Simulation summary

gamma-Bi₂Sn₂O₇, uniaxial [001] strain of -1% by DFT (PBE) -> computed lowest direct bandgap 2.889 eV
TiWO4 in I-4m2, -2.25% biaxial strain in the (001) plane, other dimensions held by r2SCAN+rVV10 -> DOS near EF (about ±0.2 eV) 0.242 states/eV per atom
InN by DFT (PBEsol) -> Hill shear modulus 53.17 GPa, aggregate Young's modulus Y (VRH) 141.1 GPa, elastic stiffness constant C11 213.6 GPa, elastic stiffness constant C12 108.2 GPa, elastic stiffness constant C13 88.87 GPa, elastic stiffness constant C33 222.2 GPa [measured: C12 = 104 GPa (wurtzite, 300 K); InN (P63mc): C11 = 225 GPa (film, grazing-incidence inelastic x-ray scattering), C13 = 108 GPa (film, grazing-incidence inelastic x-ray scattering), C33 = 265 GPa (film, grazing-incidence inelastic x-ray scattering)]
CdI2-type PtSe₂, under biaxial strain of -1.5% in the (0001) plane by PBE+D3(BJ) -> lattice strain Δd/d0 of the (0001) planes 2.177 %
ScGaAlN₃ in Imm2 by PET-MAD-S 1.6 (machine-learned potential) -> lowest optical phonon frequency at Γ (imaginary shown as negative) 152.9 cm^-1
Ge₂Si in P3m1 by DFT-LDA -> lowest optical phonon frequency at Γ (imaginary shown as negative) 61.27 cm^-1
Pb3HfTi2O9 in P4/mmm by DFT (PBEsol) -> computed energy gap 1.58 eV
SnWO₅ in Pmn2₁ by DFT (PBE) -> electron effective mass m* 0.74 m0
delafossite YCuO₂ in R3̄m, +1% strain along [0001], no Poisson relaxation by DFT (PBE) (remark: without LO-TO splitting) -> top zone-centre optical mode 636 cm^-1
In2SeS in R3m, +3.38% shear strain between [1-100] and [0001] by PBE+D3(BJ) (remark: without LO-TO splitting) -> top zone-centre optical mode 262 cm^-1
Sc₂FeO₃S in P6̄m2, without spin polarization by DFT (PBEsol) -> DOS near EF (about ±0.4 eV) 0.763 states/eV per atom, energy difference E − E(FM start) 1175 meV per Fe atom
Ti4ZnSnN2 in P-6m2, -1% biaxial strain in the (0001) plane by DFT-LDA -> V/N 12.9 Å³/atom